Calculated properties

HISS run on manganese palladium carbide Mn3PdC (Pm-3m) (remark: not the ground state; without LO-TO splitting) finished: highest Γ-point phonon frequency = 596 cm-1
r²SCAN run on rock-salt BaTe (Fm-3m), -0.75% biaxial strain in the (001) plane (remark: without LO-TO splitting) finished: highest Γ-point phonon frequency = 99 cm-1
GGA-PBEsol run on francium lutetium selenide FrLuSe2 (R-3m), under biaxial strain of +1.6% in the (10-10) plane, other dimensions fixed finished: static relative permittivity = 14.7
HSE run on rubidium gold chloride Rb2AuCl (Fm-3m) finished: mass per unit volume = 4.811 g/cm3, ⟨dNN⟩ = 3.563 angstrom, cell length a = 8.227 angstrom, average of the 8 shortest interatomic distances from the Rb site = 3.563 angstrom
r²SCAN run on Mg-Au-Sn compound Mg4AuSn (I422) finished: computed electronic band gap = 0.00 eV
DD-r2SCANH run on GeBiTe2Se (C2), ε_biax = -0.5% in the (001) plane finished: computed electronic band gap = 0.86 eV
HSE06+D3(BJ) run on V2Se (P4/nmm) finished: near-Fermi-level density of states (DOS, window half-width ≈ 0.2 eV) = 0.467 states/eV per atom
HSE run on ordered Sn0.1Ge0.9 (R3m) finished: volume = 24.1 Å³/atom
PBEsol+DMFT run on Ta2Ti3Ge (R-3m) finished: maximum PM-phase persistent d-shell moment = 0.242 μB, max. d-shell μ_inst = 1.654 μB, quasiparticle mass enhancement 1/Z = 1.170
HSE run on yttrium platinum silicide Y2PtSi (Amm2) finished: near-Fermi-level density of states (DOS, window half-width ≈ 0.2 eV) = 0.415 states/eV per atom, avg. Fermi velocity vF = 4.185 10⁵ m/s
AM05 run on WMo (Fd-3m) finished: volume = 15.5 Å³/atom
r2SCAN-L run on Au-Al compound AuAl (Pnma) finished: volume = 17.5 Å³/atom
GGA-PBEsol run on Zn-Zr-Sn compound ZnZr2Sn (I4/mmm) finished: near-Fermi-level density of states (DOS, window half-width ≈ 0.2 eV) = 0.642 states/eV per atom, avg. Fermi velocity vF = 4.397 10⁵ m/s, Voigt–Reuss–Hill shear modulus = 51.21 GPa, E_Hill = 133.2 GPa, single-crystal elastic constant C11 = 146.2 GPa, single-crystal elastic constant C12 = 94.70 GPa
HSE run on CuAl2-type iron digermanide finished: near-Fermi-level density of states (DOS, window half-width ≈ 0.2 eV) = 0.249 states/eV per atom, spin polarization around the Fermi energy = 31.80 %, maximum atom-resolved spin moment = 2.679 μB; vs experiment: ordered moment = 1 μB (for Fe, 4.2 K, approximate)
r²SCAN run on Hf-Cu-Sn compound HfCuSn (P6_3mc), uniaxial [1-100] strain of +2% finished: cell length a = 4.505 angstrom, lattice parameter c = 6.399 angstrom, mass per unit volume = 10.80 g/cm3, ⟨dNN⟩ = 2.682 angstrom, min. Sn–1NN distance = 2.612 angstrom, largest Sn–ligand distance in the first coordination shell = 3.089 angstrom; vs experiment: unstrained HfCuSn (P63mc): a = 4.437, c = 6.387 Å (polycrystal, powder X-ray diffraction)
GGA-PBEsol run on AuInTe4 (C2/m), -3% biaxial strain in the (001) plane finished: cell length a = 12.52 angstrom, lattice constant b = 4.093 angstrom, ⟨dNN⟩ = 2.789 angstrom